Simulation summary

HSE06, as a correction to r2SCAN+rVV10 gives a tetragonal K2PdF5(100) slab [P4/mmm] (remark: about 2.5 eV more on a face of like energy) an ionization energy I from DFT-HSE06 of 5.10 eV and an electron affinity χ of the lowest-energy surface calculated with HSE06 of 2.27 eV.
HSE06, as a correction to r2SCAN+rVV10 predicts that a chalcopyrite CuGaS2(101) slab has an ionization energy I from DFT-HSE06 of 5.93 eV and an electron affinity (EA) from the HSE06 hybrid functional of 3.73 eV.
HSE06, as a correction to r2SCAN gives the (100) surface plane of tetragonal Ho2VO4(PO4) [I-4m2] (remark: 4f levels left out) an ionization energy I from DFT-HSE06 of 8.74 eV and an electron affinity (EA) from the HSE06 hybrid functional of 4.06 eV.
HSE06, as a correction to r2SCAN+rVV10 gives the (0001) surface of TmHI2 [P63/mmc] (remark: 4f levels left out) an ionization energy I from DFT-HSE06 of 6.15 eV and an electron affinity (EA) from the HSE06 hybrid functional of 2.50 eV.
HSE06, as a correction to r2SCAN+rVV10 predicts that the (100) surface of Cs2NaAlP2 [Ibam] (remark: a learned potential puts a cut that couldn't be used 0.11 J/m² lower) has an ionization energy I from DFT-HSE06 of 2.48 eV and an electron affinity (EA) from the HSE06 hybrid functional of 0.22 eV.
HSE06, as a correction to r2SCAN+rVV10 predicts that a tetragonal ordered BeTe0.5Se0.5(110) slab [I-42d] has an ionization energy I from DFT-HSE06 of 5.93 eV and an electron affinity χ of the lowest-energy surface calculated with HSE06 of 3.11 eV.
HSE06, as a correction to r2SCAN gives an orthorhombic Cs2PtAs2(001) slab [Cmcm] an ionization energy I from DFT-HSE06 of 3.62 eV and an electron affinity (EA) from the HSE06 hybrid functional of 2.06 eV.
HSE06, as a correction to r2SCAN+rVV10 predicts that a spinel Sn3N4(100) slab (remark: about 0.6 eV more on a face of like energy) has an ionization energy I from DFT-HSE06 of 6.21 eV and an electron affinity (EA) from the HSE06 hybrid functional of 4.50 eV. As measured, Sn3N4 (Fd-3m) has an ionisation energy of 5.9 eV (film).